First-principles data

According to PBEsol, rutile GeO$_{2}$ (biaxial ε$_{∥}$ = -0.75%, (001) plane) has an arithmetic mean of the Voigt and Reuss shear moduli of 133.8 GPa, an isotropic Young's modulus in the Voigt–Reuss–Hill (VRH) scheme of 339.2 GPa, a C11 of 308.9 GPa, a C12 of 193.8 GPa and a C13 of 176.6 GPa. In experiments on unstrained GeO2 (P42/mnm), the C13 is 187.4 GPa (single crystal, ultrasonics). In experiments on unstrained GeO2 (rutile structure, P42/mnm), the C11 is 337.2 GPa (298 K) and the C12 is 188.2 GPa (298 K). In experiments on unstrained GeO2 (rutile, P42/mnm), the shear modulus is 150.9 GPa (293 K, Hill average of single-crystal elastic constants, ultrasonic pulse). In experiments on unstrained GeO2 (tetragonal, P42/mnm), the Young's modulus is 378 GPa. According to PBE0@PBE, rhombohedral GeTe has a calculated E$_{g}$ (direct) of 1.211 eV. At the PBE level, delafossite ScCuO$_{2}$ [No. 166] shows an average volume per atom of 13.0 Å3/atom. Experiment gives ScCuO2 (R-3m) a volume of 12.75 Å³/atom (diffraction). According to PET-OMat-S (machine-learned potential), rhombohedral HfVWC$_{2}$ [No. 160] has a lowest zone-center optical phonon frequency (negative if imaginary) of 94.41 cm^-1. At the PBEsol level, LaYS2 [P4/mmm] shows a calculated density of 5.383 g/cm3, a nearest-neighbor distance averaged over all atoms of 2.822 Å, an average nearest-neighbor distance around La (CN = 6) of 2.824 Å and an average nearest-neighbor distance around Y (CN = 6) of 2.824 Å. At the MACE-MPA-0 (machine-learned potential) level, tetragonal IrAgCu$_{2}$ [No. 123] (remark: without LO-TO splitting) shows a highest optical phonon frequency at Γ of 220 cm^-1. At the PBEsol level, Cr3Ge [Pm-3n] shows a calculated density of 8.182 g/cm3, a nearest-neighbor distance averaged over all atoms of 2.330 Å, a cell parameter a of 4.527 Å and an average Ge-site bond length (12 nearest neighbors) of 2.531 Å. In the lab, it shows a density of 7.68 g/cm³ (cubic) and a = 4.61 Å (cubic). According to r2SCAN+D4, tetragonal CaLa [No. 123] has an average volume per atom of 39.7 Å3/atom. According to PBEsol, tetragonal GaScInN$_{3}$ [No. 107] has an E$_{f}$ of -0.65 eV/atom. At the GFN1-xTB (tight binding) level, tetragonal ordered Ge$_{0.75}$Si$_{0.25}$ [No. 115] (+1.5% uniaxial strain parallel to [001]) shows a strain energy of 1.202 meV atom⁻¹ and a uniaxial tensile stress (negative in compression) of 1.095 GPa. At the PBEsol level, scheelite-type BaMoO4 [I41/a] (at 3 GPa) shows an incompressibility of 78 GPa. In experiments on BaMoO4 (scheelite, I41/a), the bulk modulus is 56 GPa (high-pressure synchrotron powder X-ray diffraction). At the PBEsol level, tetragonal HfZrTi$_{2}$N$_{4}$ [No. 123] shows an E$_{f}$ of -1.86 eV/atom. At the PBEsol level, ceria (CeO$_{2}$) [No. 225] (biaxial ε$_{∥}$ = -2%, (001) plane) (remark: without LO-TO splitting) shows a highest optical phonon frequency at Γ of 470 cm^-1. Measurements on unstrained CeO2 (cubic fluorite, Fm-3m) find a highest zone-centre phonon of 464 cm⁻¹ (ceramic, 300 K, Raman scattering). At the PBEsol level, zinc-blende GaSb shows an arithmetic mean of the Voigt and Reuss shear moduli of 30.82 GPa, an isotropic Young's modulus in the Voigt–Reuss–Hill (VRH) scheme of 77.09 GPa, a C11 of 80.72 GPa, a C12 of 36.94 GPa, a C44 of 38.76 GPa and a Hill-averaged Poisson ratio of 0.251. Experimentally, it has a shear modulus of 34.2 GPa (isotropic average of measured elastic constants), a Young's modulus of 76 GPa (cubic, 298 K), a C11 of 88.4 GPa (cubic, single crystal), a C12 of 40.23 GPa (single crystal, 300 K), a C44 of 44.4 GPa and a Poisson's ratio of 0.248 (isotropic average of measured elastic constants). At the PBE0@PBE level, rhombohedral ordered Mg$_{0.5}$Zn$_{0.5}$O [No. 166] shows a calculated E$_{g}$ (direct) of 5.570 eV. Measurements on Mg0.5Zn0.5O (alloy, P63mc) find a band gap of 4.5 eV (film). At the PET-OMAD-S (machine-learned potential) level, TlGaPAs [R3m] shows an E$_{f}$ of -0.05 eV/atom. At the RPBE level, ZnGeN2 [R-3m] (-1.2% biaxial strain in the (0001) plane) shows a calculated E$_{g}$ (direct) of 0.959 eV. In the lab, unstrained ZnGeN2 (orthorhombic, Pna21) shows a band gap of 3.3 eV (direct). According to MACE-MPA-0 (machine-learned potential), In2GaN3 [P-3m1] (+1% biaxial strain in the (0001) plane) has a lowest zone-center optical phonon frequency (negative if imaginary) of 55.19 cm^-1. At the LDA (VWN) level, trigonal LuYO$_{3}$ [No. 156] (remark: doubtful) shows an electron effective mass m* of 0.80 m0. At the r2SCAN level, cubic Cs$_{2}$GeF$_{6}$ [No. 225] shows a calculated density of 4.181 g/cm3, a nearest-neighbor distance averaged over all atoms of 2.121 Å, a cell parameter a of 8.957 Å and an average Ge-site bond length (6 nearest neighbors) of 1.814 Å. In the lab, Cs2GeF6 (Fm-3m) shows a density of 4.1 g/cm³ (I1_1) and a = 8.99 Å (K2PtCl6 type). According to revTPSS, rock-salt CsCl [No. 225] has a Hill-averaged Poisson ratio of 0.285, an isotropic aggregate V$_{P}$ of 2.531 km/s, a polycrystalline transverse sound velocity of 1.388 km/s and a Debye temperature Θ$_{D}$ from the average sound velocity of 130.4 K. Measurements on CsCl (CsCl type, Pm-3m) find a longitudinal speed of sound of 2.809 km/s (298 K, Hill average from single-crystal constants, ultrasonic pulse) and a transverse speed of sound of 1.586 km/s (298 K, Hill average from single-crystal constants, ultrasonic pulse). Measurements on CsCl (Pm-3m) find a Debye temperature of 175 K (from measurements near half the Debye temperature). Measurements on CsCl (cubic, Pm-3m) find a Poisson's ratio of 0.27 (polycrystal, 293 K). According to PBE, rock-salt PbSe [Fm-3m] has an electron effective mass m* of 0.13 m0. In the lab, it shows an electron mass of 0.07 m_e (300 K). According to LDA, wurtzite ZnTe [P63mc] has a directionally averaged hole effective mass (harmonic mean) of 0.228 m0. In the lab, ZnTe (zincblende, F-43m) shows a hole mass of 0.68 m_e (300 K). According to HSE06@PBE, cubic Mg$_{2}$SiO$_{4}$ [No. 227] (at a pressure of 5 GPa) has a calculated band gap of 7.23 eV. When Mg2SiO4 (forsterite, Pnma) at ambient pressure is measured, the band gap is 8.7 eV (300 K, normal-incidence specular reflectance).